DFT results

At the DFT (r2SCAN) level, CsIr2O6 (space group Fd-3m) shows a volume of 14 Å³/atom.
According to r²SCAN+rVV10, Y2C2Te (space group C2/c) has a volume of 20 Å³/atom.
At the r²SCAN+U level, Cu2HgO4 (space group I41/a) shows a volume of 11 Å³/atom.
According to DFT (r2SCAN), CdIn4As4Se (space group Pmn21) has a volume of 29 Å³/atom.
At the r²SCAN+rVV10 level, GeTa3Te6 (space group Pnma) shows a volume of 27 Å³/atom.
At the PBE0 level, Ti2NbO6 (space group P42/mnm) shows a volume of 11 Å³/atom.
At the DFT (r2SCAN) level, Ba2Ru3O8 (space group C2/m) shows a volume of 15 Å³/atom.
Measurements on NbON (P21/c) find a volume of 10.65 Å³/atom (diffraction). According to r²SCAN+rVV10, niobium(V) oxynitride (space group I41md) has a volume of 13 Å³/atom.